Simulation summary

crystal  symmetry  case  functional  calculated bandgap [eV]  experimental value
ordered Ge₀.₂Si₀.₈C  Cm, monoclinic  uniaxially strained by -1.5% along [010]  RPBE+D3  1.29  -
ordered Cd₀.₅Zn₀.₅Te  Pmn2₁, orthorhombic  biaxial ε∥ = -1%, (001) plane  r2SCAN  1.37  -
In₂PI  R3m, rhombohedral  keeping the In₂PBr lattice  r2SCAN+D3(BJ)  0.83  -
orthorhombic La₂TiO₅  -  -  PBEsol  3.41  -
ordered Zr₀.₂₅Ti₀.₇₅O₂  C222, orthorhombic  -  LDA  2.13  -
PbSnTe₂  R3̄m, rhombohedral  -  HSE06  0.51  -
A15 Zr₃Au  Pm3̄n, cubic  -  LDA  0.00  band gap = 0 eV (a metal, no gap)
Cs₃PtO₂  P4₂/mnm, tetragonal  -  LAK  0.00  -
SiC7  P-43m  -  LAK  3.36  -
CuGe₃Te₄  Cmmm, orthorhombic  pressure: 2 GPa  PBE  0.00  -
Ba₂OTe  P3m1, trigonal  -  PBE  1.33  Ba2OTe (P4/nmm): band gap = 2.93 eV (single crystal, optical absorption edge)
WCoGe  P6̄2m, hexagonal  magnetic ordering: ferromagnetic  PBEsol  0.00  -
Li₈GeO₆  P6₃cm, hexagonal  -  PBE  3.73  -
wurtzite CdS  P63mc  -0.8% biaxial strain in the (0001) plane  r2SCAN  1.39  unstrained CdS (wurtzite, P63mc): band gap = 2.58 eV (exciton reflectance)
AlBNP  P3m1, trigonal  -  TPSS  0.00  -
B₂NP  P3m1, trigonal  pressure: 2 GPa  rev-vdW-DF2  0.00  -